Calculated properties

| Compound | Symmetry | System | experimental value | Functional | Remark | Result |
|---|---|---|---|---|---|---|
| RbCuFeF6 | P1, triclinic | - | - | r2SCAN+U | - | formation enthalpy -2.5 eV/atom |
| MnNiAs | P-62m, hexagonal | - | - | r2SCAN+rVV10 | - | formation enthalpy -0.4 eV/atom |
| TaMn2 | P63/mmc, hexagonal | - | - | r2SCAN | - | mass per unit volume 11.30 g/cm³; E_hull (compound itself excluded from the hull) -8 meV/atom; atomization energy per atom 4.90 eV/atom; D(EF) 0.78 per eV per atom |
| B33 ZrPt | - | - | - | r2SCAN | - | rigidity modulus 59 GPa; modulus of elasticity 159 GPa |
| KBBF | R32, rhombohedral | - | bulk modulus = 32 GPa (synchrotron powder XRD to 9.7 GPa) | r2SCAN+rVV10, Reuss's bound at 300 K | - | r2SCAN-calculated K_Reuss at 300 K 25.7 GPa |
| NaBiTi2O6 | Fm-3m | - | - | r2SCAN | - | formation enthalpy -2.5 eV/atom |
| TlI | F-43m | no spin | TlI (Cmcm): density = 7.1 g/cm³ (298 K), cohesive energy = 425 kJ/mol (heats of formation) | r2SCAN | - | mass per unit volume 4.49 g/cm³; atomization energy per atom 2.28 eV/atom |
| V5N4 | I4/m, tetragonal | - | - | r2SCAN | - | maximum magnetic moment on an individual atom 0.94 μ_B; μ0M 0.00 T; absolute value of the spin polarization at EF 0.0 %; energy change from FM to the most stable non-FM ordering -23 meV per magnetic atom |
| CsK2P | P63mc, hexagonal | - | - | r2SCAN | - | magnetic moment per atom 0.0 μ_B/atom |
| Rb4CrTe3 | Cmcm, orthorhombic | - | - | r2SCAN | - | magnetic moment per atom 0.0 μ_B/atom |
| K3SiTe3 | C2/m, monoclinic | - | - | r2SCAN | - | formation enthalpy -1.0 eV/atom |
| molybdenum iron boride | P4/mbm, tetragonal | - | - | r2SCAN | - | magnetic moment per atom 0.0 μ_B/atom |
| Sr3Zn3Sb4 | I-43d | - | - | a learned potential, which relaxed it where DFT didn't | - | MLIP-optimized volume 25.93 Å³ per atom; MLIP formation energy of the MLIP-relaxed structure -0.733 eV/atom; energy relative to competing phases after MLIP-only relaxation 69 meV/atom |
| SmAgTe2 | P-3m1, trigonal | - | - | r2SCAN | 4f moments left out | magnetic moment per atom 0.0 μ_B/atom |
| KLi2CuO2 | C2/m, monoclinic | - | - | r2SCAN | - | mass per unit volume 2.71 g/cm³; E_hull (compound itself excluded from the hull) 92 meV/atom; atomization energy per atom 3.71 eV/atom |
| TiVCl4 | P2/m | - | - | r2SCAN+U+rVV10 | - | mass per unit volume 3.08 g/cm³; E_hull (compound itself excluded from the hull) 22 meV/atom |
| Sc2Pt2In | P4/mbm, tetragonal | compare: mixture | - | BEEF-vdW against the same mixture | - | BEEF-vdW energy relative to the mixture of competing phases -18 meV/atom |
| ordered W0.5Mo0.5Cl3 | P-31c, trigonal | - | - | r2SCAN+U+rVV10 | - | magnetic moment per atom 0.0 μ_B/atom |
| perovskite CaNiH3 | - | - | - | derived from r2SCAN and from the RPA on formation and cohesion (on PBE's orbitals) | - | RPA correction to the formation energy 0.13 eV/atom |
| BiPt2Te3 | P3m1, trigonal | - | - | optB86b-vdW | - | formation enthalpy -0.3 eV/atom |
| FeNi5 | P6322, hexagonal | - | - | r2SCAN | - | mean atomic volume 11 Å³ per atom |
| Th3CoNi2In3 | P-62m, hexagonal | non-spin-polarized | - | r2SCAN | - | rigidity modulus 33 GPa; modulus of elasticity 91 GPa |
| Na3GdBr6 | R-3 | metal: Na, start: crystal | - | r2SCAN | - | specific capacity for the first step of reduction by sodium 19 mAh/g; gravimetric capacity from sodium released in the initial oxidation step 104 mAh/g |
| GdHgSb2 | C2221, orthorhombic | - | - | r2SCAN | - | formation enthalpy -0.6 eV/atom |